Simulation summary

With DFT (LDA), we obtain for a substitutional indium impurity at the silver site (In_Ag) in TiAg2 [P6/mmm] (1 in every 18 substituted) (remark: doubtful: it includes the strain energy of another functional's geometry) a substitution energy of -0.68 eV.
Calculations on the (001) surface of Au5Ag6Cu [Immm] (12.0 Å film) with rev-vdW-DF2 yield a work function of 4.91 eV.
Calculations on NbNi3 [P6_3/mmc] with DFT (r2SCAN) yield a density of states within about 0.2 eV of the Fermi level of 0.535 states/eV per atom.
With hybrid DFT (HSE06), we obtain for an AuAg4In(100) slab [Cmmm] (slab thickness = 6.1 Å) (remark: doubtful: it includes the strain energy of another functional's geometry) a surface energy of 0.84 J/m².
Calculations on the (11-20) surface of NiAgCu4Al2 [R3m] (8.3 Å film) with r2SCAN+rVV10 (remark: doubtful: it includes the strain energy of another functional's geometry) yield a surface energy of 1.70 J/m².
With DFT-PBEsol, we obtain for a Ta4GaGeC2(11-20) slab [P-6m2] (slab thickness = 7.9 Å) a computed band gap of 0.00 eV.
Calculations on a neutral Zn vacancy (site 2 of 2) in MgHgZnS3 [P3m1] (48-atom cell, from the pure elements) with DFT (r2SCAN) yield a formation energy of 4.23 eV.
With DFT (r2SCAN), we obtain for U2BiN2 [I4/mmm] a volume of 19.4 Å³ per atom. Experimentally, U2BiN2 (I4/mmm) has a volume of 19.37 Å³/atom (diffraction).
With r2SCAN+SOC, we obtain for a CsCuAs(010) slab [C2/m] (slab thickness = 4.1 Å) an electron affinity of 2.69 eV.
Calculations on Na3AuIn2 [Fd-3m] with DFT-PBEsol yield a density of states within about 0.4 eV of the Fermi level of 0.345 states/eV per atom.
With hybrid DFT (HSE06), we obtain for ZrTiGe [I4/mmm] (remark: doubtful: it includes the strain energy of another functional's geometry) a formation energy of -0.80 eV per atom.
Calculations on a LuLaO2(11-20) slab [R-3m] (slab thickness = 5.1 Å) with WC yield a work function of 1.95 eV.
Calculations on a Ba2PbF6(100) slab [Immm] (slab thickness = 8.6 Å) with DFT (r2SCAN) yield an electron affinity of 0.45 eV.
With DFT (r2SCAN), we obtain for SrMgAl3Si [P3m1] a volume of 21.5 Å³ per atom.
Calculations on the (010) surface of Sc2In2GaN5 [Immm] (9.1 Å film) with hybrid DFT (HSE06) yield a computed band gap of 1.75 eV.
Calculations on a HfTaN(100) slab [P4/nmm] (slab thickness = 6.5 Å) with hybrid DFT (HSE06) yield a density of states within about 0.2 eV of the Fermi level of 0.516 states/eV per atom.
Calculations on a neutral Si vacancy (site 9 of 9) in GeSi9C2 [Pmm2] (48-atom cell) with r2SCAN+D3(BJ)-ATM yield a density of states within about 0.4 eV of the Fermi level of 0.086 states/eV per atom.
Calculations on Ta3NbSe8 [P-3m1] with rVV10 yield a density of states within about 0.4 eV of the Fermi level of 0.545 states/eV per atom and an energy of mixing from TaSe2 and NbSe2 in the P-3m1 structure of -1.739 meV/atom.
With hybrid DFT (HSE06), we obtain for G-phase Ti6Co7Al16 a density of states within about 0.4 eV of the Fermi level of 0.533 states/eV per atom.
Calculations on Y3PtIn5 [P31m] with hybrid DFT (HSE06) yield a density of states within about 0.4 eV of the Fermi level of 0.231 states/eV per atom.
With rev-vdW-DF2, we obtain for a neutral aluminum vacancy (V_Al) (next to 10 Al and 2 Cu) in CuAl7 [Fm-3m] (64-atom supercell, Al-rich conditions) (remark: doubtful: it includes the strain energy of another functional's geometry) a formation energy of 0.59 eV.
Calculations on a neutral tin antisite on the platinum site (Sn_Pt) (12-fold site) in Pt5AlSn [P4/mmm] (28-site supercell, all Δμ = 0 relative to the elemental phases) with hybrid DFT (HSE06) (remark: doubtful: it includes the strain energy of another functional's geometry) yield a formation energy of -0.04 eV.
With DFT (r2SCAN), we obtain for a substitutional gold impurity at the cobalt site (Au_Co) in CoCuIn [Cmcm] (1 in every 8 substituted) a density of states within about 0.4 eV of the Fermi level of 0.495 states/eV per atom, a spin polarisation near the Fermi level of -5.17 %, a net spin moment of the cell of 1.63 μB and a largest spin moment on one atom of 1.767 μB.
With hybrid DFT (HSE06), we obtain for N substituting for O (3-fold site) in ZnMn2SnO6 [R3] (1 in 24) a computed gap between filled and empty levels of 0.443 eV, a net spin moment of the cell of 31 μB and a largest spin moment on one atom of 4.434 μB.